Computed values

compound & symmetry & functional & remark & formation energy [eV/atom] & measured \\
\hline
MgZn2Be3As3H3 & R3 & HSE & - & -0.02 & - \\
Pt$_4$Ge$_4$TeS$_3$ & R3 & r2SCAN+SOC & - & -0.56 & - \\
Cs$_2$SCl$_4$IBr & I4mm & SOGGA & doubtful: it includes the strain energy of another functional's geometry & -1.05 & - \\
AlNiMn & P4/nmm & HSE & - & 0.30 & - \\
Zn$_2$Ag$_2$MgSr & P-3m1 & LDA & doubtful: it includes the strain energy of another functional's geometry & -0.22 & - \\
Ga$_5$P$_2$Sb$_3$ & I-4m2 & r2SCAN+D4 & doubtful: it includes the strain energy of another functional's geometry & -0.26 & - \\
TiSrN$_2$ & R-3m & rev-vdW-DF2 & doubtful: it includes the strain energy of another functional's geometry & -1.33 & - \\
TaOBr2I & C2/m & LDA & doubtful: it includes the strain energy of another functional's geometry & -1.70 & - \\
ScIn$_2$BiTe$_6$ & Cm & r2SCAN+D3(BJ) & - & -0.59 & - \\
Ga$_4$Ba & I4/mmm & HSE & - & -0.49 & - \\
RuTiCN & P-3m1 & AM05 & doubtful: it includes the strain energy of another functional's geometry & -0.33 & - \\
Hf$_2$Ta$_2$GeSi & P4mm & GGA-PBEsol & - & -0.29 & - \\
TaNb3SbN3 & Cm & PET-OMAD-S (machine-learned potential) & - & -0.70 & - \\
Hg$_4$STe$_2$Se & Cm & PET-OMat-S+D3(BJ) (machine-learned potential) & - & -0.11 & - \\
Al$_2$GaAg$_2$ & P-3m1 & optB88-vdW & - & 0.07 & - \\
Al$_3$Ni$_2$Pt & P4/mmm & HSE & doubtful: it includes the strain energy of another functional's geometry & -0.84 & - \\
Ca2FeCo3Si4 & C222 & r²SCAN & - & -0.49 & - \\
AgNi$_4$Sb & C2/m & HSE & - & 0.08 & - \\
AuK$_2$Rb$_2$ICl$_2$ & P2/m & rev-vdW-DF2 & - & -1.55 & - \\
TaAg2In & F-43m & r²SCAN & - & 0.44 & - \\
In$_4$LaBa & P6/mmm & r²SCAN & - & -0.60 & - \\
AgAuO2 & Pmmm & MACE-MPA-0 (machine-learned potential) & - & -0.25 & - \\
GaPd$_2$Mg & Cmcm & LDA & doubtful: it includes the strain energy of another functional's geometry & -0.72 & - \\
W$_2$MgSi$_2$ & P4/mbm & SOGGA & - & -0.15 & - \\
Ag$_2$CaBaP$_2$ & P-3m1 & LDA & doubtful: it includes the strain energy of another functional's geometry & -0.79 & - \\
ZnGa2STeSe2 & P1 & PET-OMat-S (machine-learned potential) & - & -0.59 & - \\
Al$_2$Ga$_2$AsP$_3$ & P3m1 & optPBE-vdW & - & -0.54 & - \\
zircon-type LuPO4 & I41/amd & GGA-PBEsol & - & -3.10 & formation enthalpy -1956 kJ/mol (powder, 298.15 K, oxide-melt solution calorimetry) \\
MnCu$_2$SiSe$_4$ & Fmm2 & HSE & doubtful: it includes the strain energy of another functional's geometry & -0.58 & - \\
PbCaTe$_2$ & P4/mmm & vdW-DF3-opt2 & - & -1.07 & - \\
SnTi$_2$PbO$_6$ & Amm2 & LAK & doubtful: it includes the strain energy of another functional's geometry & -2.62 & - \\
Mn$_2$Ni$_3$Y & P6/mmm & r²SCAN & - & -0.31 & - \\